compound & symmetry & case & functional & remark & result & experimental value \\
\hline
CaBrCl & P2/m & - & HSE06@PBE & - & computed bandgap 6.36 eV & - \\
BaCd$_2$CTe & P3m1 & I at the Te position (I$_{\mathrm{Te}}$), 1 out of 6 & PBE+D3 & doubtful: the moment doesn't fit the electron count, so bands are partly filled on this k-mesh & total magnetic moment per cell 0.555 μB; maximum atom-resolved spin moment 0.065 μB & - \\
InAl$_2$N$_3$ & Cmc2$_1$ & - & GGA-PBEsol & - & average volume per atom 12.0 Å³/atom & - \\
AgCuSn(001) slab & I4/mmm & t$_{film}$ = 6.3 Å & r²SCAN & - & electronic DOS in a window of about ±0.2 eV centered on the Fermi energy 0.225 states/eV per atom & - \\
AuAg$_4$In$_3$ & P-6m2 & Mg at the In position (Mg$_{\mathrm{In}}$) (next to 12 In), 1 out of 12 & GGA-PBEsol & - & cell parameter a 3.029 angstrom; unit-cell parameter c 19.54 angstrom; average distance from the dopant site to its 12 nearest neighbors 3.202 angstrom; relative change in volume per atom -0.854 % & - \\
LiPd$_2$Cu(110) slab & Fm-3m & t$_{film}$ = 10.6 Å & GGA-PBE & - & average nearest-neighbor distance 2.567 angstrom; film thickness t from the outermost nuclear positions 8.975 angstrom; shortest interatomic distance 2.516 angstrom & - \\
Ta$_5$NbN$_3$ & Cm & neutral Ta interstitial (Ta$_{\mathrm{i}}$), 27-atom supercell, elemental reference states & GGA-PBEsol & doubtful: it includes the strain energy of another functional's geometry & E$_f$ 8.92 eV & - \\
CoNiSi$_2$(110) slab & P4/mmm & t$_{film}$ = 11.8 Å & r2SCAN+rVV10 & - & work function Φ 4.92 eV & - \\
HfTiSi2 & P21/m & (010) surface, 3.7 Å film & GGA-PBEsol & - & electronic DOS in a window of about ±0.2 eV centered on the Fermi energy 0.736 states/eV per atom & - \\
NiAs-type CrSb(10-10) slab & - & t$_{film}$ = 10.3 Å & GGA-PBEsol & - & work function Φ 4.86 eV & - \\
GaAlN$_2$ & P3m1 & - & GW (G0W0@PBE) & - & computed bandgap 4.30 eV & - \\
chalcopyrite AgGaSe2 & I-42d & (110) surface, 6.3 Å film & DFT-LDA & - & computed bandgap 1.26 eV & bulk AgGaSe2 (I-42d): band gap = 1.83 eV \\
ScGaN$_2$(11-20) slab & P3m1 & t$_{film}$ = 8.5 Å & PET-OMat-S (machine-learned potential) & - & surface energy per unit area 1.30 J m⁻² & - \\
LaSe & - & slab cut parallel to the (001) plane, around 9 angstroms thick, outermost lanthanum swapped out for lutetium & WC & - & work function Φ 3.21 eV & - \\
SnSi$_3$O$_8$ & C2 & - & PW91 & - & average volume per atom 14.7 Å³/atom & - \\
NaScZn$_4$N$_4$ & P2/m & neutral N-site vacancy (V$_{\mathrm{N}}$) (next to 1 Na, 2 Sc and 4 Zn), 30-atom simulation cell & GGA-PBEsol & - & avg. 1NN radial relaxation around the defect (+ outward, − inward) -0.015 angstrom; largest displacement magnitude among host-lattice atoms 0.258 angstrom & - \\